DFT results

formula	space group	case	functional	result	expt.
tetragonal IrCsF₄	P4/mbm, tetragonal	-	r2SCAN+rVV10	heat of formation -2.10 eV atom⁻¹	-
tetragonal Na₃PS₄	P-42₁c, tetragonal	-	r2SCAN	net magnetization 0.00 μB/atom	-
Mg2ZnN2	I4/mmm	-	r2SCAN	V/N 15.9 Å3/atom	-
orthorhombic TaIrKO₆	Imm2, orthorhombic	-	r2SCAN+rVV10	current spin polarization P (maximized over direction) 0.0 %; largest altermagnetic band splitting 0.00 eV; mean altermagnetic spin-splitting energy ⟨ΔE⟩ 0.000 eV; stabilization energy of the best altermagnetic state over the best non-altermagnetic state -23.2 meV per magnetic atom	-
monoclinic BeHg₃Te₂Cl₄	Cm, monoclinic	treated as non-magnetic	r2SCAN+rVV10	density 5.98 g/cm³; atomisation energy per atom 2.52 eV atom⁻¹	-
MgNi11	P-3m1	-	r2SCAN	density 8.52 g/cm³; ΔE vs. competing phases 37 meV atom⁻¹; atomisation energy per atom 4.41 eV atom⁻¹; D(EF) 0.94 per eV per atom	-
AuCu3-type Pd₃Lu	-	-	r2SCAN	V/N 16.6 Å3/atom	volume 16.35 Å³/atom (diffraction)
hexagonal CuGd₃SiS₇	P6₃, hexagonal	-	r2SCAN	net magnetization 0.00 μB/atom	-
RbPF6	P63/mmc	-	an optimally tuned hybrid (PBE-based, with a spin-orbit correction)	calculated energy difference ΔEg between the smallest direct and fundamental band gaps using the optimally tuned (OT) hybrid 0.00 eV	-
orthorhombic FeMgSiO₄	Imma, orthorhombic	-	r2SCAN+U	V/N 9.7 Å3/atom	-
MnGa2S4	Pna21	-	r2SCAN	net magnetization 0.00 μB/atom	-
triclinic MgH₅S₃O₁₁F₃	P1, triclinic	-	r2SCAN+rVV10	V/N 11.6 Å3/atom	-
hexagonal CaLiSb	P6₃/mmc, hexagonal	-	r2SCAN	density 3.77 g/cm³; ΔE vs. competing phases 28 meV atom⁻¹; atomisation energy per atom 3.15 eV atom⁻¹	-
cubic Cs₂GeF₆	Fm-3m, cubic	-	PBE0	net magnetization 0.00 μB/atom	-
monoclinic GaSe₃S₃Br₃	C2/m, monoclinic	-	r2SCAN+D4	heat of formation -0.34 eV atom⁻¹	-
tetragonal ZnGd₂BaS₅	I4/mcm, tetragonal	-	PBE	density 5.48 g/cm³; ΔE vs. competing phases 59 meV atom⁻¹; atomisation energy per atom 4.66 eV atom⁻¹	-
YNbN2I2	P2/c	-	r2SCAN+D4	net magnetization 0.00 μB/atom	-
tetragonal Pt₆Sb	P4/mmm, tetragonal	-	r2SCAN	net magnetization 0.00 μB/atom	-
orthorhombic AlKS₂	Cmc2₁, orthorhombic	-	HSEsol	calculated energy gap 3.40 eV	-
cubic BeMgRb₂F₆	Fm-3m, cubic	-	PBE	heat of formation -2.97 eV atom⁻¹	-
NdFeO3	Pnma	-	r2SCAN+U	V/N 11.9 Å3/atom	volume 11.82 Å³/atom (293 K, diffraction)
Ti₄AlN₃ MAX phase	-	-	r2SCAN	V/N 11.2 Å3/atom	volume 11.33 Å³/atom (diffraction)
triclinic RbGeTaS₅	P-1, triclinic	-	HSE06	calculated minimum direct energy gap 1.65 eV	band gap 1.92 eV (triclinic)
orthorhombic VFeLiO₄	Cmcm, orthorhombic	-	r2SCAN+U	net magnetization 0.00 μB/atom	-
USi	Imma	-	PBE	net magnetization 0.00 μB/atom	-
orthorhombic ScHgRbF₆	Amm2, orthorhombic	-	r2SCAN+rVV10	V/N 18.6 Å3/atom	-
cubic MnTl₂F₆	F-43m, cubic	-	r2SCAN+U	heat of formation -2.32 eV atom⁻¹	-
alpha-Bi₂Mg₃	-	-	PBE	density 5.69 g/cm³; ΔE vs. competing phases -43 meV atom⁻¹; atomisation energy per atom 2.14 eV atom⁻¹; D(EF) 0.06 per eV per atom	density 5.945 g/cm³ (298 K)
tetragonal Nb₇Zr₅N₃	P4/mmm, tetragonal	-	r2SCAN	V/N 16.3 Å3/atom	-
hexagonal TiN	P6₃/mmc, hexagonal	-	r2SCAN	V/N 9.6 Å3/atom	TiN (Fm-3m): volume 9.51 Å³/atom (diffraction)
Se2O4	P-1	-	r2SCAN+D4	net magnetization 0.00 μB/atom	-
orthorhombic BeZnSiO₄	I2₁2₁2₁, orthorhombic	-	r2SCAN	V/N 9.6 Å3/atom	-